GGA-PBEsol gives In<sub>5</sub>Te<sub>3</sub>S<sub>2</sub> [I4/mmm] (under uniaxial strain of -3% in the [100] direction) an electronic DOS in a window of about ±0.2 eV centered on the Fermi energy of 0.398 states/eV per atom, an E<sub>strained</sub> − E<sub>unstrained</sub> of 3.024 meV per atom and a uniaxial stress σ (positive in tension) of -1.253 GPa. GGA-PBEsol predicts that Hf<sub>2</sub>RuNiSi<sub>2</sub> [R-3m] (under 6 GPa pressure) has an electronic DOS in a window of about ±0.2 eV centered on the Fermi energy of 0.275 states/eV per atom. GGA-PBEsol gives Ni<sub>4</sub>SiGe<sub>3</sub> [Pm] (ε<sub>biax</sub> = +1% in the (001) plane) an electronic DOS in a window of about ±0.2 eV centered on the Fermi energy of 0.281 states/eV per atom, an E<sub>strained</sub> − E<sub>unstrained</sub> of 1.904 meV per atom and an average in-plane stress (tensile positive) of 2.385 GPa. LDA predicts that PtAgCuAl [Pmmm] (uniaxial strain ∥ [010]: +1%, transverse dimensions constant) has an electronic DOS in a window of about ±0.2 eV centered on the Fermi energy of 0.370 states/eV per atom and an average band velocity magnitude at E<sub>F</sub> of 7.190 10⁵ m/s. GGA-PBEsol gives rock-salt ZrC [Fm-3m] an electronic DOS in a window of about ±0.2 eV centered on the Fermi energy of 0.153 states/eV per atom, an average band velocity magnitude at E<sub>F</sub> of 5.631 10⁵ m/s, a VRH shear modulus G of 171.6 GPa, a polycrystalline Young's modulus (Hill) of 414.6 GPa, a stiffness matrix element C11 of 499.5 GPa and a stiffness matrix element C12 of 105.2 GPa. In the lab, ZrC (Fm-3m) shows a shear modulus of 162 GPa, a Young's modulus of 410 GPa (cubic), a C11 of 472 GPa (cubic, single crystal, 298 K) and a C12 of 100 GPa (roughly, at room temperature, from phonon dispersion curves). WC predicts that SnZrWSe<sub>6</sub> [P3m1] (under 4 GPa pressure) has an electronic DOS in a window of about ±0.2 eV centered on the Fermi energy of 0.247 states/eV per atom. LDA gives HfRhGe [P-62m] (under uniaxial strain of +2% in the [0001] direction) an electronic DOS in a window of about ±0.2 eV centered on the Fermi energy of 0.595 states/eV per atom, an E<sub>strained</sub> − E<sub>unstrained</sub> of 2.853 meV per atom and a uniaxial stress σ (positive in tension) of 3.125 GPa. GGA-PBEsol gives AlB<sub>4</sub>As<sub>5</sub> [R3m] an electronic DOS in a window of about ±0.2 eV centered on the Fermi energy of 0.053 states/eV per atom. GGA-PBE gives Re<sub>3</sub>B [Cmcm] an electronic DOS in a window of about ±0.2 eV centered on the Fermi energy of 0.569 states/eV per atom. r²SCAN predicts that Ba<sub>2</sub>CuSe<sub>3</sub> [P-6] (under 1.5 GPa pressure) (remark: doubtful: the average over energy may be far from the value at the Fermi level itself, and can even change the other way) has an electronic DOS in a window of about ±0.2 eV centered on the Fermi energy of 0.990 states/eV per atom. LDA gives FeIrNi<sub>2</sub> [Fm-3m] (remark: doubtful: a missing or small moment may come from starting with too little spin, or none) an electronic DOS in a window of about ±0.2 eV centered on the Fermi energy of 1.318 states/eV per atom and an average band velocity magnitude at E<sub>F</sub> of 3.199 10⁵ m/s. GGA-PBE predicts that PtPb<sub>4</sub> [P4/nbm] (under 3 GPa pressure) (remark: doubtful: the k-mesh, or the interpolation on it, may be too coarse) has an electronic DOS in a window of about ±0.2 eV centered on the Fermi energy of 0.478 states/eV per atom. rVV10 predicts that CuSb<sub>2</sub>GaTe<sub>5</sub> [P3m1] has an electronic DOS in a window of about ±0.2 eV centered on the Fermi energy of 0.392 states/eV per atom. r²SCAN gives Ag<sub>5</sub>CuSn<sub>2</sub> [Pm] (uniaxial strain ∥ [100]: +1%, transverse dimensions constant) an electronic DOS in a window of about ±0.2 eV centered on the Fermi energy of 0.256 states/eV per atom. optB88-vdW gives TiMoN2 [P-6m2] (-3% biaxial strain in the (10-10) plane) an electronic DOS in a window of about ±0.2 eV centered on the Fermi energy of 0.382 states/eV per atom and an average band velocity magnitude at E<sub>F</sub> of 2.347 10⁵ m/s. GGA-PBEsol gives CsCl-type TiRu (under 2.5 GPa pressure) an electronic DOS in a window of about ±0.2 eV centered on the Fermi energy of 0.253 states/eV per atom, an average band velocity magnitude at E<sub>F</sub> of 7.445 10⁵ m/s and a m.p. of 2640 K. As measured, TiRu (CsCl type, Pm-3m) at ambient pressure has a melting point of 2120 °C, or 2393 K. revPBE predicts that GaTiO<sub>3</sub> [Pm-3m] has an electronic DOS in a window of about ±0.2 eV centered on the Fermi energy of 0.361 states/eV per atom. GGA-PBE predicts that Hf<sub>2</sub>Zr<sub>2</sub>C<sub>3</sub>N [R-3m] (+2.4% biaxial strain parallel to (0001), zero out-of-plane strain) has an electronic DOS in a window of about ±0.2 eV centered on the Fermi energy of 0.168 states/eV per atom, an E<sub>strained</sub> − E<sub>unstrained</sub> of 25.00 meV per atom and an average in-plane stress (tensile positive) of 12.66 GPa. r²SCAN gives WMoGe<sub>2</sub>Si<sub>2</sub> [Cm] (ε<sub>biax</sub> = +1.2% in the (010) plane) an electronic DOS in a window of about ±0.2 eV centered on the Fermi energy of 0.113 states/eV per atom, an E<sub>strained</sub> − E<sub>unstrained</sub> of 5.674 meV per atom and an average in-plane stress (tensile positive) of 5.312 GPa. rev-vdW-DF2 predicts that CeYAl<sub>4</sub> [F-43m] (remark: doubtful) has an electronic DOS in a window of about ±0.2 eV centered on the Fermi energy of 1.249 states/eV per atom. GGA-PBEsol gives PtAuCu2Zn4 [Pmmm] (on the lattice of CoAuCu2Zn4) an electronic DOS in a window of about ±0.2 eV centered on the Fermi energy of 0.262 states/eV per atom. PBE+D3(BJ) predicts that ZrTiSe4 [P2/m] has an electronic DOS in a window of about ±0.2 eV centered on the Fermi energy of 0.217 states/eV per atom. LDA gives a sheet of TiSnSSe3 (+2% uniaxial strain along a shortest lattice vector) an electronic DOS in a window of about ±0.2 eV centered on the Fermi energy of 0.231 states/eV per atom, an E<sub>strained</sub> − E<sub>unstrained</sub> of 2.879 meV per atom and a σ<sub>2D</sub> (uniaxial, tensile positive) of 1.139 N/m. optB86b-vdW predicts that rock-salt TiC [Fm-3m] has an electronic DOS in a window of about ±0.2 eV centered on the Fermi energy of 0.149 states/eV per atom. GGA-PBEsol predicts that W2RhCo5 [Amm2] has an electronic DOS in a window of about ±0.2 eV centered on the Fermi energy of 0.709 states/eV per atom, a spin polarisation near the Fermi level of -9.59 % and a largest on-site spin moment of 0.444 μB. LDA gives W<sub>5</sub>Co<sub>3</sub>Pt<sub>2</sub> [P4/mmm] (+3% shear, axes [001] and [100]) an electronic DOS in a window of about ±0.2 eV centered on the Fermi energy of 0.626 states/eV per atom, an E<sub>strained</sub> − E<sub>unstrained</sub> of 7.868 meV per atom and a shear stress component of 6.210 GPa. LDA predicts that WGeSi [Cm] (under uniaxial strain of +1% in the [010] direction) has an electronic DOS in a window of about ±0.2 eV centered on the Fermi energy of 0.159 states/eV per atom. GGA-PBEsol gives Nb<sub>2</sub>CN [Pmmn] (uniaxial strain ∥ [001]: +2%, transverse dimensions constant) an electronic DOS in a window of about ±0.2 eV centered on the Fermi energy of 0.421 states/eV per atom, an E<sub>strained</sub> − E<sub>unstrained</sub> of 6.484 meV per atom and a uniaxial stress σ (positive in tension) of 9.854 GPa. GGA-PBE predicts that TaTi<sub>3</sub>Si<sub>4</sub> [Pmmm] (ε<sub>biax</sub> = +4.5% in the (001) plane) has an electronic DOS in a window of about ±0.2 eV centered on the Fermi energy of 0.604 states/eV per atom. GGA-PBE predicts that rock-salt VN [Fm-3m] has an electronic DOS in a window of about ±0.2 eV centered on the Fermi energy of 0.848 states/eV per atom, an average band velocity magnitude at E<sub>F</sub> of 4.275 10⁵ m/s, a VRH shear modulus G of 159.2 GPa, a polycrystalline Young's modulus (Hill) of 408.5 GPa, a stiffness matrix element C11 of 611.0 GPa and a stiffness matrix element C12 of 165.6 GPa. Measurements on it find a shear modulus of 159 GPa (isotropic average) and a Young's modulus of 357 GPa (NaCl type). Measurements on VN (cubic, Fm-3m) find a C11 of 537 GPa (epitaxial single-crystal film on MgO(001), 2.6 um thick, SAW velocity directional variation) and a C12 of 121 GPa (epitaxial single-crystal film on MgO(001), 1.2 um thick, SAW velocity directional variation). LDA predicts that Nb has an electronic DOS in a window of about ±0.2 eV centered on the Fermi energy of 1.451 states/eV per atom and an average band velocity magnitude at E<sub>F</sub> of 5.832 10⁵ m/s. SCAN gives NiAgCu<sub>4</sub> [Cm] an electronic DOS in a window of about ±0.2 eV centered on the Fermi energy of 0.400 states/eV per atom.